First-principles data

Within rMS-RPBEl, ZnTe (F-43m) (+0.5% uniaxial strain along [111]) is found to have a volume per atom of 29.3 Å³ per atom. When unstrained ZnTe (F-43m) is measured, the volume is 28.22 Å³/atom (diffraction).

Ga2 La1 Ti2 (I4/mmm) was studied in r²SCAN+rVV10, where its volume per atom equals 21.2 Å³ per atom.

Ag1 Au1 Ca1 Mg1 Zn1 (C2221) was studied in r²SCAN, where its volume per atom equals 21.1 Å³ per atom.

Within PET-OMAD-S (machine-learned potential), Pb4 S3 Se2 Sn1 (Imm2) is found to have a volume per atom of 26.4 Å³ per atom.

In2 Sr1 (P4/nmm) was studied in r²SCAN, where its volume per atom equals 31.4 Å³ per atom.

Within PBEsol, Hg1 Pb4 Te6 Zn1 (P3m1) is found to have a volume per atom of 39.5 Å³ per atom.

Within r²SCAN, Li4 Ra1 Sb2 (R-3m) ((0001) biaxial strain, ε = -1%) is found to have a volume per atom of 25.4 Å³ per atom.

Within CHGNet 0.3.0 (machine-learned potential), scheelite strontium tungsten oxide is found to have a volume per atom of 15.3 Å³ per atom.

Within r²SCAN, As1 Ba1 H1 Mg1 (P3m1) is found to have a volume per atom of 22.5 Å³ per atom.

Within r²SCAN, Se1 Ti2 (P63/mmc) is found to have a volume per atom of 17.5 Å³ per atom. Experiment gives Se1 Ti2 (Pnnm) a volume of 16.46 Å³/atom (diffraction).

Within r²SCAN, Mg1 Sn1 Zr6 (P-6m2) is found to have a volume per atom of 22.4 Å³ per atom.

VGe2 (Fddd) was studied in PBEsol, where its volume per atom equals 14.3 Å³ per atom.

Within r²SCAN, As4 Ge4 Nb1 Ta1 Ti2 (I4mm) is found to have a volume per atom of 16.8 Å³ per atom.

Mg1 Pb1 S4 Sn1 Zn1 (P2/m) (+1.2% [010] uniaxial strain) was studied in r²SCAN, where its volume per atom equals 21.3 Å³ per atom.

LaYP2 (P4/mmm) was studied in BEEF-vdW, where its volume per atom equals 25.5 Å³ per atom.

Within HSE06, Nb3 Rh1 (Pm-3n) ((001) biaxial strain, ε = +0.75%) is found to have a volume per atom of 17.0 Å³ per atom. Experimentally, unstrained Nb3 Rh1 (Pm-3n) has a volume of 16.73 Å³/atom (diffraction).